Simulation summary

At the LDA level, TiZrHf₂Se₈ [P3̄m1] ((0001) in-plane biaxial strain of +2.4%) (remark: doubtful: the gap is so narrow that the bands may be crossed or inverted) shows a calculated direct band gap of 0.070 eV.

According to r²SCAN, Y3C2Br [P-3m1] (+0.75% biaxial strain in the (0001) plane) has a calculated direct band gap of 0.439 eV.

According to GGA-PBEsol, GaAlN2 [P3m1] (at 5 GPa) has a calculated direct band gap of 2.895 eV.

According to optB88-vdW, Al₂GaInO₆ [R3] (-1.5% uniaxial strain parallel to [112̄0]) has a calculated direct band gap of 2.936 eV.

At the HSE06@PBE level, an isolated sheet of plumbous oxide shows a calculated direct band gap of 3.672 eV.

According to HSE06, an isolated sheet of GeSb₂SeTe₃ (under an in-plane biaxial strain of -1.2%) has a calculated direct band gap of 0.785 eV.

According to rSCAN, AlScBiLaO₆ [I4̄] has a calculated direct band gap of 2.841 eV.

According to GGA-PBE, Ga3PAs2 [P3m1] (on the lattice of Al3PAs2) has a calculated direct band gap of 0.554 eV.

According to revPBE, InAl7N8 [P3m1] (+2% biaxial strain in the (10-10) plane, other dimensions held) has a calculated direct band gap of 1.435 eV.

At the LDA level, SrAl2ZrO6 [Imm2] shows a calculated direct band gap of 3.418 eV.

At the HSEsol level, Sc2O2S [P63/mmc] (+1.5% uniaxial strain along [1-100], other dimensions held) shows a calculated direct band gap of 3.658 eV.

According to r2SCAN+rVV10, Se [P3121] has a calculated direct band gap of 0.688 eV. Experimentally, Se (P3121) has a smallest direct gap of 1.95 eV (at an unstated temperature).